First-principles data

[MACE-MPA-0 (machine-learned potential)] Y₂CoZn intermetallic (No. 225): mean atomic volume = 20.7 Å³ per atom
[r²SCAN] Hf₄Ta₄Mn₇Ru intermetallic (No. 215): mean atomic volume = 15.0 Å³ per atom
[r2SCAN+rVV10] Y₂Fe₂Ga intermetallic (No. 10): mean atomic volume = 19.0 Å³ per atom
[PET-OMat-S (machine-learned potential)] Nb2Co2In (P4/mbm): mean atomic volume = 15.6 Å³ per atom
[PET-OMAD-S (machine-learned potential)] Mg₃Pd₄Sb (magnesium palladium antimonide) (No. 12): mean atomic volume = 16.2 Å³ per atom
[r2SCAN+D3(BJ)] GeS (No. 63): mean atomic volume = 24.0 Å³ per atom [experimental value: GeS (Pnma): volume = 20.54 Å³/atom (diffraction)]
[r²SCAN] MgRu2Ge2 (I4/mmm): mean atomic volume = 16.9 Å³ per atom
[r²SCAN] Au₆CuSn₁₂ intermetallic (No. 148): mean atomic volume = 25.6 Å³ per atom
[SevenNet-l3i5 (machine-learned potential)] Ba₂Cu₄Zn₅ intermetallic (No. 12): mean atomic volume = 21.2 Å³ per atom
[r²SCAN] Ba₂SnPb₃Te₆ (barium tin lead telluride) (No. 8): mean atomic volume = 37.5 Å³ per atom
[GGA-PBEsol] Cs₂CaCdI₆ (cesium calcium cadmium iodide) (No. 164): mean atomic volume = 42.4 Å³ per atom
[GGA-PBEsol] Y₃PdCu₂ intermetallic (No. 123): mean atomic volume = 20.4 Å³ per atom
[MACE-MPA-0 (machine-learned potential)] Co₈Al₃B (cobalt aluminum boride) (No. 89): mean atomic volume = 11.4 Å³ per atom
[GGA-PBEsol] CsKOs₂F₁₂ (cesium potassium osmium fluoride) (No. 166): mean atomic volume = 17.0 Å³ per atom
[PET-MAD-S 1.6 (machine-learned potential)] Na₅AuCl₄ (sodium gold chloride) (No. 12): mean atomic volume = 22.8 Å³ per atom
[SevenNet-0 (machine-learned potential)] VCoSi (R-3m): mean atomic volume = 13.7 Å³ per atom [experimental value: VCoSi (Pnma): volume = 12.23 Å³/atom (293 K, diffraction)]